First-principles data

orthorhombic Ge2SSe [Pmn2_1, No. 31], -1.5% strain along [100], no Poisson relaxation; GW (G0W0 from PBE); calculated smallest direct gap: 1.271 eV; vs measured: unstrained Ge2SSe (alloy, Pnma): smallest direct gap 1.38 eV (polarised absorption and photoreflectance)
monoclinic ZnHgCd4Te6 [Cm, No. 8], 4 GPa; HSE06@PBE; calculated smallest direct gap: 1.321 eV
tetragonal hafnium titanate (HfTiO4) [P-42_1m, No. 113], under biaxial strain of -2.4% in the (110) plane; B3LYP; calculated smallest direct gap: 4.318 eV
Ta2O5 [Cmmm], +1.5% uniaxial strain along [010]; PBE0@PBE; calculated smallest direct gap: 5.279 eV; vs measured: unstrained Ta2O5 (Amm2): band gap 4.0 eV (powder, diffuse reflectance)
orthorhombic SnHfO4 [Cmmm, No. 65], under biaxial strain of -1% in the (001) plane; DFT (r2SCAN); calculated smallest direct gap: 3.117 eV
cubic PbTiO3 [Pm-3m]; HSEsol; calculated smallest direct gap: 2.664 eV
triclinic Al6InYO12 [P1, No. 1]; DFT (PBE); calculated smallest direct gap: 3.645 eV
Ba2MgB6O12 [R-3]; HSE06@PBE; calculated smallest direct gap: 7.264 eV
In5AlAs6 [P3m1]; HSE06+D3(BJ); calculated smallest direct gap: 0.426 eV
cubic calcium fluoride (CaF2) [Fm-3m, No. 225]; DFT (LDA); calculated smallest direct gap: 6.989 eV; vs measured: smallest direct gap 12.1 eV (far-UV reflectance)
zinc-blende CdS [F-43m]; LAK; calculated smallest direct gap: 1.743 eV; vs measured: band gap 2.42 eV (sphalerite, 298 K)
Li2TaNbO6 [R-3], +2.4% biaxial strain in the (0001) plane, other dimensions held; DFT (PBEsol); calculated smallest direct gap: 2.888 eV
Sb2SeTe2, two-dimensional (2D) nanosheet, ε_biax = +4.8% in plane; DFT (r2SCAN); calculated smallest direct gap: 0.892 eV
monoclinic Al4CdO7 [C2/c, No. 15]; rSCAN; calculated smallest direct gap: 3.777 eV
monoclinic tin tetrachloride (SnCl4) [P2/c, No. 13]; hybrid DFT (HSE06); calculated smallest direct gap: 3.642 eV
K2NiCl4 [P4/mmm]; DFT (PBEsol); calculated smallest direct gap: 0.655 eV
rhombohedral MoHfLi2O6 [R3, No. 146], under biaxial strain of +1.6% in the (0001) plane, other dimensions fixed; hybrid DFT (HSE06); calculated smallest direct gap: 4.628 eV
monoclinic Al2Sn2InScO8 [Pm, No. 6], 3 GPa; PBE0; calculated smallest direct gap: 2.793 eV
Cd3MgSe3Te [P3m1], +1% uniaxial strain along [11-20]; DFT (PBEsol); calculated smallest direct gap: 0.573 eV
BiSbSeTe2, two-dimensional (2D) nanosheet, uniaxial ε = +3% along the shortest lattice translation; HSE06@PBE; calculated smallest direct gap: 1.321 eV
rhombohedral PtSn3S8 [R-3m, No. 166]; RPBE; calculated smallest direct gap: 1.198 eV
Sb4Se5S, two-dimensional (2D) nanosheet, uniaxial strain of +1.6% in the sheet plane, transverse to the shortest primitive vector; DFT (PBEsol); calculated smallest direct gap: 1.102 eV
Cs3BrI2 [C2/m], at 1.5 GPa; AM05; calculated smallest direct gap: 4.170 eV
ScGaAlN3 [I4mm], -3% biaxial strain in the (001) plane; hybrid DFT (HSE06); calculated smallest direct gap: 1.887 eV